## HfNiZn$_{5}$ (P4/mmm)
MACE-MPA-0 (machine-learned potential) results
formation enthalpy: -0.2 eV atom⁻¹

## HfVO$_{4}$ (Pc), -1.5% biaxial strain in the (010) plane
PBEsol results
total magnetic moment per atom: 0.2 μB per atom

## InCu$_{7}$O$_{4}$ (C2/m)
PBE results
electron band mass: 0.16 m_0

## rhombohedral BiAl3O6 (R3)
LDA results
C$_{13}$: 91.58 GPa
C$_{33}$: 330.0 GPa
C$_{44}$: 87.61 GPa
Hill-averaged Poisson ratio: 0.274
longitudinal wave velocity of the polycrystalline aggregate: 7.058 km/s
S-wave velocity of the polycrystalline material: 3.938 km/s

## ordered Tl$_{3}$Si$_{0.5}$Ge$_{0.5}$F$_{7}$ (Cmmm), at 4.5 GPa
PBEsol results
remark: doubtful
electron band mass: 0.47 m_0

## Zn$_{2}$GeHfO$_{6}$ (R3), -0.8% biaxial strain in the (0001) plane
PBEsol results
cell parameter a: 5.132 Å
cell length c: 13.88 Å
mass density: 7.519 g/cm^3
average nearest-neighbour interatomic distance: 1.945 Å
shortest Zn–X distance (X in the first shell): 1.995 Å
distance from Zn to its farthest first-shell neighbor: 2.237 Å

## Pd$_{5}$CoGe$_{3}$ (Amm2)
r2SCAN results
mass density: 10.27 g/cm^3
average nearest-neighbour interatomic distance: 2.438 Å
cell parameter a: 3.620 Å
b-axis lattice constant: 11.33 Å
cell length c: 6.378 Å
average of the 4 shortest interatomic distances from the Co site: 2.340 Å

## fcc Ir (Fm-3m)
LDA (VWN) results
computed bandgap energy: 0.0 eV
measured: band gap 0 eV (a metal, no gap)

## Al$_{3}$B$_{5}$N$_{8}$ (Pmm2), at 6 GPa
r2SCAN results
computed lowest direct bandgap: 4.293 eV

## BaSrHfSnO6 (F-43m)
PBEsol results
computed bandgap energy: 4.0 eV

## HfZrTiN$_{3}$ (P3m1), -1% uniaxial strain along [0001]
LAK results
computed bandgap energy: 0.0 eV

## ZrTaVSi6 (P2), +1.5% uniaxial strain along [010]
r2SCAN results
DOS near E$_{F}$ (about ±0.2 eV): 0.267 states/eV per atom
E$_{strain}$: 4.005 meV/atom
σ (uniaxial, tension positive): 5.947 GPa

## 4H-ZnS (P63mc)
SCAN results
remark: doubtful: it includes the strain energy of another functional's geometry
formation enthalpy: -0.9 eV atom⁻¹
measured: ZnS (phase not stated): formation enthalpy -202.9 kJ/mol (298 K)

## Ba$_{3}$Ti$_{2}$O$_{7}$ (Fmm2)
MACE-MPA-0+D3(BJ) (machine-learned potential) results
mean atomic volume: 14 Å³ per atom

## PbHgSSe (Pmm2)
PBEsol results
remark: doubtful: the gap is so narrow that the bands may be inverted
hole conductivity effective mass (directional harmonic mean): 0.862 m_0

## Y$_{3}$Si$_{6}$N$_{11}$ (P4bm), -1% uniaxial strain along [001]
mBJ results
hole conductivity effective mass (directional harmonic mean): 1.742 m_0